DFT results

Crystal; Space group; Case; experiment; Functional; Remark; Result
cubic barium stannate; No. 221; -; shear modulus = 99.9 GPa (cubic, ceramic, 298 K, about 95% dense), Young's modulus = 244 GPa (ceramic, 298 K, 95% dense); LDA; -; "arithmetic mean of the Voigt and Reuss shear moduli 103.8 GPa; Young's modulus (Voigt–Reuss–Hill average) 257.3 GPa; C11 309.6 GPa; C12 91.72 GPa; C44 100.5 GPa"
SnPtS₄; No. 156; -; -; PBE+D3(BJ); -; "C33 32.48 GPa; C44 12.50 GPa; Poisson's ratio (Hill) 0.245"
IrPtSi₂; No. 31; uniaxial [100] strain of +0.5%; -; GGA-PBE; -; cell volume per atom 15 Å3/atom
WSn3Se8; P-3m1; -; -; rVV10; -; heat of formation -0.2 eV per atom
51R-SiC; R3m; +1% biaxial strain in the (0001) plane; unstrained SiC (3C, F-43m): smallest direct gap = 6.0 eV (298 K); r²SCAN; -; calculated minimum direct band gap 3.519 eV
ordered RuGe₀.₂₅Si₀.₇₅; No. 146; -; -; PET-OMAD-S (machine-learned potential); -; heat of formation -0.6 eV per atom
cubic zirconium nitride; -; under an applied pressure of 10 GPa; ZrN (Fm-3m) at ambient pressure: bulk modulus = 248 GPa; GGA-PBE; -; bulk modulus 293 GPa
NbSSe; No. 187; -; -; LDA; -; density of electronic states g(E) within roughly 0.2 eV on either side of the Fermi level 0.893 states/eV per atom
ordered ZnSe₀.₅Te₀.₅; No. 156; -; -; GGA-PBE; without LO-TO splitting; highest phonon wavenumber at q = 0 (without LO–TO splitting) 197 1/cm
Ga4O; P-43m; -; -; GGA-PBEsol; -; calculated bandgap energy 0.0 eV
Cu₂Cd₃P₁₀; No. 160; uniaxial [11̄00] strain of -1%; -; GGA-PBEsol; -; calculated minimum direct band gap 0.991 eV
barium chloride (BaCl₂); No. 62; -; -; rSCAN; -; electron effective mass 0.67 m0
cuprite copper(I) oxide; -; (001) in-plane biaxial strain of +2.4%, no out-of-plane cell relaxation; unstrained Cu2O (Pn-3m): highest zone-centre phonon = 79 meV (Γ4- (Γ15-) mode); MACE-MPA-0 (machine-learned potential); without LO-TO splitting; highest phonon wavenumber at q = 0 (without LO–TO splitting) 548 1/cm
BaMn₂Bi₂; No. 139; biaxial ε∥ = +3.6%, (100) plane; -; r²SCAN; -; magnetization M 0.0 μ_B/atom
TlCuMnN₂; No. 115; -; -; LDA; -; calculated bandgap energy 0.0 eV
YInSc2Al2N6; C2; -1.6% uniaxial strain along [010]; -; GGA-PBE; -; "lattice constant a 5.569 Å; b-axis length 9.372 Å; c 5.567 Å; mass per unit volume 5.299 g/cm³; mean nearest-neighbor separation 2.131 Å; min. In–1NN distance 2.275 Å"
HfTa₇N₈; No. 65; -; -; GGA-PBEsol; -; density of electronic states g(E) within roughly 0.4 eV on either side of the Fermi level 0.393 states/eV per atom
Cu₂NiSe₃; No. 187; -; -; HSEsol; -; maximum spin magnetic moment on a single atom 1.366 μB
MnFe₂Co₃; No. 65; -; -; GGA-PBEsol; doubtful; "density of electronic states g(E) within roughly 0.2 eV on either side of the Fermi level 0.375 states/eV per atom; spin polarization around the Fermi energy 8.59 %"
Ga3PAs2; P63mc; +1.6% biaxial strain in the (10-10) plane, other dimensions held; -; GGA-PBEsol; -; electron effective mass 0.04 m0
ordered In₀.₆Ga₀.₄As; No. 160; -; -; r²SCAN; -; "lattice constant a 4.197 Å; c 51.53 Å; mass per unit volume 5.440 g/cm³; mean nearest-neighbor separation 2.529 Å; min. In–1NN distance 2.602 Å; maximum distance from In to its first-shell neighbors 2.646 Å"
MgCdSSe; No. 25; uniaxial [010] strain of -1%; -; GGA-PBEsol; -; "lattice constant a 4.166 Å; b-axis length 4.126 Å; c 17.66 Å; mass per unit volume 4.066 g/cm³; mean nearest-neighbor separation 2.516 Å; min. Mg–1NN distance 2.459 Å"
Lu₃Mn₃Ga₂Si; No. 174; magnetic ordering: ferromagnetic; -; GGA-PBEsol; -; "lattice constant a 6.672 Å; c 4.019 Å; mass per unit volume 9.188 g/cm³; mean nearest-neighbor separation 2.647 Å"
CaF2-type cobalt disilicide; -; under an applied pressure of 3 GPa; CoSi2 (Fm-3m) at ambient pressure: volume = 12.87 Å³/atom (diffraction); GGA-PBEsol; -; cell volume per atom 12 Å3/atom
GaBSb₂; No. 160; in the unit cell of InBSb₂; -; GGA-PBEsol; doubtful; density of electronic states g(E) within roughly 0.2 eV on either side of the Fermi level 0.114 states/eV per atom
Mg₇SiN₆; No. 72; biaxial ε∥ = -0.8%, (001) plane; -; GGA-PBE; -; "lattice constant a 5.446 Å; b-axis length 10.20 Å; c 11.59 Å; mass per unit volume 2.915 g/cm³; mean nearest-neighbor separation 1.980 Å; min. N–1NN distance 1.760 Å"
GeZrO₄; No. 65; uniaxial [010] strain of +2%; -; GGA-PBEsol; -; "lowest zone-center optical phonon frequency (negative if imaginary) 133.0 1/cm; average high-frequency dielectric constant 4.955; mean long-wavelength refractive index 2.226"
Mg2Pd; P6222; -; -; EAM (force field); doubtful: it relaxed to a cell whose proportions differ from the given one's by over 8%; "arithmetic mean of the Voigt and Reuss shear moduli 11.98 GPa; Young's modulus (Voigt–Reuss–Hill average) 33.70 GPa; C11 90.71 GPa; C12 48.89 GPa; C13 45.73 GPa; C33 80.98 GPa"
CuHfN₂; No. 156; -; -; GGA-PBE; -; bulk modulus 183 GPa
BiAsSe₂Te; -; isolated sheet; -; GGA-PBE; doubtful; ionisation energy 5.9 eV
LiTl2Bi3Se6; C2/m; -; -; GGA-PBE; -; "lattice constant a 14.73 Å; b-axis length 4.267 Å; c 12.37 Å; mass per unit volume 7.270 g/cm³; mean nearest-neighbor separation 2.977 Å; interaxial angle β in the conventional cell 117.0 deg"
omega-tantalum; -; -; -; rev-vdW-DF2; without LO-TO splitting; highest phonon wavenumber at q = 0 (without LO–TO splitting) 150 1/cm